DFT results

r²SCAN+rVV10 with independent particles and G0W0's gap run on BaHfSe3 [Pnma], gap: G0W0, wavelength: 589, thickness: 500 finished: spread of the onset of absorption between polarisations = 0.69 eV, absorption coefficient at 589 nm = 1.30 per μm, limiting solar efficiency of a film 500 nm thick = 18.6 %, electronic permittivity by independent particles = 7.17
r2SCAN run on tetragonal niobyl phosphate finished: volume = 12.1 Å³ per atom [experiment: volume = 11.97 Å³/atom (diffraction)]
r²SCAN+U run on FeAsO4 [I-4] finished: shear modulus = 10.5 GPa, Young's modulus = 26 GPa
LDA run on MnRu3P2 [Pmn21, No. 31] finished: density = 9.65 g/cm³, states at Fermi level = 0.90 per eV per atom
r²SCANh run on dilithium molybdate [I-4, No. 82] finished: net moment = 0.00 μB per atom
r2SCAN run on Zn3Si2S7 [P1], metal: Li finished: reduction limit against Li = 2.01 V, capacity for Li of the first step of reduction = 150 mAh/g
r2SCAN run on Rh2CuZn4Sn [R3m] finished: net moment = 0.00 μB per atom
PBE run on Mo2CrB2 [P4/mbm, No. 127] finished: volume = 10.6 Å³ per atom
r2SCAN run on LiNiCoF6 [P42nm, No. 102] finished: calculated band gap = 0.58 eV
r2SCAN run on IrBe2 [I4/mmm, No. 139] finished: volume = 10.1 Å³ per atom
r²SCAN+U run on La4Ni3O10 [I4/mmm] finished: volume = 12.2 Å³ per atom [experiment: La4Ni3O10 (Cmce): volume = 12.16 Å³/atom (diffraction)]
r2SCAN run on CoAsTe [Pmn21, No. 31] finished: volume = 18.4 Å³ per atom
r²SCAN+rVV10 run on Ba2AuN [P63/mmc, No. 194] finished: bulk modulus = 43 GPa
HSE06 run on AcBiFe2O6 [Cm, No. 8] finished: calculated band gap = 3.42 eV
r2SCAN run on EuNi5InAs2 [P4/mmm] finished: bulk modulus = 100 GPa
r2SCAN run on Mg2NbN3 [Cmcm] finished: energy of formation = -1.23 eV per atom